Task: estimate the PBEsol result for ordered Cd0.2Zn0.8Se0.8Te0.2 (R3m).
Answer: isotropic shear modulus μ (Hill approximation) 22.85 GPa, Hill-averaged Young's modulus 60.50 GPa, stiffness matrix element C11 90.98 GPa, stiffness matrix element C12 40.43 GPa, stiffness matrix element C13 36.35 GPa and stiffness matrix element C33 108.3 GPa

Task: estimate the r2SCAN result for BaSeO3 (barium selenite) (P21/m).
Answer: a-axis length 4.704 Å, lattice parameter b 5.664 Å, unit-cell edge length c 6.857 Å, volumetric mass density 5.026 g/cm^3, ⟨dNN⟩ 1.921 Å and cell angle beta (conventional cell) 107.1 deg
In the lab, BaSeO3 (P21/m) shows a = 4.677, b = 5.645, c = 6.851 Å (single crystal, single-crystal X-ray diffraction, on the paper's own axes).

Task: estimate the PBEsol result for ReTi2V9 (Cmmm).
Answer: K0 192 GPa

Task: estimate the evGW0@r²SCAN result for ordered Mg0.25Hg0.5Zn0.25Te (P3m1).
Answer: calculated electronic band gap 0.89 eV

Task: estimate the PET-OMat-S (machine-learned potential) result for Y2In3Ga3Sb8 (P3m1).
Answer: volume per atom 35.3 A^3/atom

Q: What does HSEsol give for Cd2HgSe3 (Cc) (ε_biax = -1.5% in the (001) plane)?
A: The volume per atom is 27.6 A^3/atom.

Q: What does PBEsol give for H2InK (Cmcm)?
A: The E_form is -0.16 eV per atom.

Q: What does PBEsol give for Cu4Hg (I4/m) (-1% [110] uniaxial strain)?
A: The calculated electronic band gap is 0.00 eV.

Q: What does r2SCAN give for Na2CdI4 (I-42m) (remark: without LO-TO splitting)?
A: The highest phonon wavenumber at q = 0 (without LO–TO splitting) is 155 cm^-1.

Q: What does PET-OMat-S (machine-learned potential) give for ordered Ge0.25Si0.75 (C2/m)?
A: The volume per atom is 21.1 A^3/atom.

Q: What does r2SCAN give for PdRh (P4/mmm) (same cell size and shape as RhNi)?
A: The density of states within about 0.2 eV of the Fermi energy is 1.157 states/eV per atom, the average vF is 4.860 10⁵ m/s, the orientationally averaged unscreened plasma frequency is 9.631 eV, the unscreened plasma energy in the basal plane is 9.604 eV, the c-axis Drude plasma frequency is 9.685 eV and the mean ρ0 × λ over crystal directions is 3.590 10⁻¹⁶ Ω m².

Q: What does PBEsol give for AlCMo (P4/nmm) (remark: without LO-TO splitting)?
A: The highest phonon wavenumber at q = 0 (without LO–TO splitting) is 564 cm^-1.

Q: What does optPBE-vdW give for GeO (germanous oxide) (Imm2) (at p = 1 GPa)?
A: The volume per atom is 19.0 A^3/atom.

Task: estimate the PBEsol result for CuHfIrSc (F-43m).
Answer: softest optical mode frequency at q = 0 (negative if unstable) 89.58 cm^-1, electron-phonon coupling constant λ 0.567 and average distance an electron travels between collisions at 300 K 3.216 nm

Task: estimate the PBEsol result for AuC4K3N4 (R3c).
Answer: stiffness matrix element C33 30.17 GPa, stiffness matrix element C44 4.66 GPa, ν_VRH 0.349, vL (polycrystal) 2.777 km/s, shear sound speed (polycrystalline) 1.339 km/s and θD from the mean sound velocity 165.1 K

Q: What does LDA give for AsBiSe (C2/m)?
A: The volume per atom is 26.3 A^3/atom.

Task: estimate the r2SCAN result for AgAuK6O2 (P-6m2).
Answer: E_form -0.70 eV per atom

Task: estimate the r2SCAN result for Au2GeMgS2Se2 (C2).
Answer: static dielectric constant 7.6

Task: estimate the SOGGA11-X result for Al2Se5 (I4/m) (+2% [100] uniaxial strain).
Answer: calculated smallest valence-to-conduction band gap at the same k-point 4.039 eV

Q: What does PET-OMat-S+D3(BJ) (machine-learned potential) give for Al5Ga2N7 (R3m) (remark: without LO-TO splitting)?
A: The highest phonon wavenumber at q = 0 (without LO–TO splitting) is 822 cm^-1.

Task: estimate the mBEEF result for HfMg3N6Ti2 (C2/m).
Answer: E_form -1.54 eV per atom

Q: What does mBEEF give for CsH2I (Pmmn) (remark: doubtful)?
A: The direction-averaged hole mass mh (harmonic mean) is 2.389 m0.

Task: estimate the optB88-vdW result for L12 Ir3V (+1.5% [001] uniaxial strain).
Answer: softest optical mode frequency at q = 0 (negative if unstable) 104.7 cm^-1

Task: estimate the HSE03 result for LaMn2Ge2N (Cmmm) (+1% biaxial strain in the (001) plane).
Answer: calculated electronic band gap 0.00 eV